Crystal & Symmetry & System & Theory & Remark & Result & experimental value \\
\hline
TiMnGa2 & Cmmm & +2.25% (001) biaxial strain, out-of-plane dimension fixed & GGA-PBEsol & - & mean NN distance 2.682 angstrom; shortest Ga–neighbor distance in the first coordination shell 2.676 angstrom; largest Ga–ligand distance in the first coordination shell 2.804 angstrom & - \\
rhombohedral BFO & - & 5 GPa & PBE0 & - & magnetic moment 0.00 μB/atom & BiFeO3 (perovskite): saturation moment per atom 0.01 μB (in a saturating field, 5 K, weak ferromagnetism of canted antiferromagnet, epitaxial film, SQUID magnetometry) \\
Ni3AgIn6 & P3m1 & -2.4% biaxial strain parallel to (11-20) & GGA-PBEsol & - & unit cell dimension a 4.382 angstrom; c lattice constant 10.50 angstrom; ρ 9.047 g/cm3; mean NN distance 2.572 angstrom; shortest Ag–neighbor distance in the first coordination shell 2.723 angstrom; largest Ag–ligand distance in the first coordination shell 3.028 angstrom & - \\
B2 TiRu & Pm-3m & uniaxial strain ε = +1.2% along [110] & GGA-PBE & - & softest optical mode frequency at q = 0 (negative if unstable) 212.8 cm-1 & - \\
CdCl2 (cadmium(II) chloride) & R-3m & - & r2SCAN+D3(BJ)-ATM & without LO-TO splitting & highest optical phonon frequency at Γ 230 cm-1 & - \\
Y3GaO6 & R3 & - & MACE-MPA-0+D3(BJ) (machine-learned potential) & - & atomic volume 13.3 Å³/atom & - \\
Hf2Nb2CrN5 & I4/mmm & +2.4% biaxial strain parallel to (001) & DFT-LDA & - & magnetic moment 0.19 μB/atom & - \\
Sb4Te2Se & R-3m & - & r²SCAN & - & calculated bandgap 0.00 eV & - \\
KLaZr2O6 & I-42m & +1.2% biaxial strain parallel to (001) & r2SCAN+rVV10 & - & CBM effective mass 1.67 m0 & - \\
ordered ZrS1.8Se0.2 & P3m1 & - & MACE-MPA-0+D3(BJ) (machine-learned potential) & - & G_VRH 23.46 GPa; Young's modulus (Voigt–Reuss–Hill average) 59.98 GPa; C11 149.3 GPa; C12 30.53 GPa; C13 15.03 GPa; C33 48.65 GPa & - \\
ZrWO5 & Pmm2 & 5 GPa & PET-MAD-S 1.6 (machine-learned potential) & - & atomic volume 12.7 Å³/atom & - \\
ordered Mg0.5Zn0.5O & P3m1 & +3% (0001) biaxial strain, out-of-plane dimension fixed & r²SCAN & - & total energy per atom referenced to zero strain 20.17 meV atom⁻¹; average of the two in-plane principal stresses (tension taken as positive) 8.570 GPa & - \\
KNbO3 & Pm-3m & - & SevenNet-0 (machine-learned potential) & - & E_form -2.47 eV/atom & KNbO3 (orthorhombic perovskite, Amm2): formation enthalpy -1336 kJ/mol, or -2.769 eV/atom (powder, 298 K, oxide melt solution calorimetry with thermochemical cycle) \\
ilmenite-type MgSnO3 & R-3 & - & GLLB-SC & - & direction-averaged hole mass m_h (harmonic mean) 2.178 m0 & - \\
LiCaGaAs2 & P3m1 & -1.2% biaxial strain parallel to (0001) & SevenNet-l3i5+D3(BJ) (machine-learned potential) & - & total energy per atom referenced to zero strain 1.671 meV atom⁻¹; average of the two in-plane principal stresses (tension taken as positive) -1.120 GPa & - \\
Zn4ZrBi2As2 & P4/mmm & - & GGA-PBEsol & - & average DOS within approximately ±0.2 eV of the Fermi level 0.406 states/eV per atom & - \\